Computed values

Crystal, Symmetry, experiment, Theory, Result
V2Ru, I4/mmm, -, r2SCAN+rVV10, net spin moment 0.00 Bohr magnetons per atom
ScHfIr6, #123, -, r2SCAN, shear elastic modulus 143 GPa; modulus of elasticity 366 GPa
Mn2Ir, #63, -, r2SCAN, net spin moment 0.00 Bohr magnetons per atom
CrMoO4, #109, -, r2SCAN+U, calculated bandgap 0.96 eV
Ba2PdTeO6, Fm-3m, -, PBE, average volume per atom 14.5 Å3/atom
MgCu2-type SrAl2, Fd-3m, -, r2SCAN, average volume per atom 23.5 Å3/atom
Heusler Co2FeSi, -, "ordered moment 2.6 μB (L2_1 full Heusler, for Fe, 300 K, XMCD at L2), saturation magnetisation 1.508 T (L21)", r2SCAN, largest atomic magnetic moment 3.10 Bohr magnetons; magnetisation μ_0M 1.59 T; spin polarization ratio at the Fermi energy (absolute value) 70 %
Zn3(SO4)2(TeO3), #1, -, r2SCAN with spin-orbit coupling, E_g (r2SCAN+SOC) 4.47 eV
NaIn3F6, Fm-3m, -, r2SCAN, calculated bandgap 3.42 eV
CoFeCl4, #74, -, r2SCAN+U, net spin moment 1.17 Bohr magnetons per atom
Hf2TiO6, #14, -, PBE, net spin moment 0.00 Bohr magnetons per atom
La4Bi3, #220, -, r2SCAN, largest atomic magnetic moment 0.30 Bohr magnetons; magnetisation μ_0M 0.13 T; spin polarization ratio at the Fermi energy (absolute value) 8 %; energy by which FM order is favored over the best competing order 15 meV per magnetic atom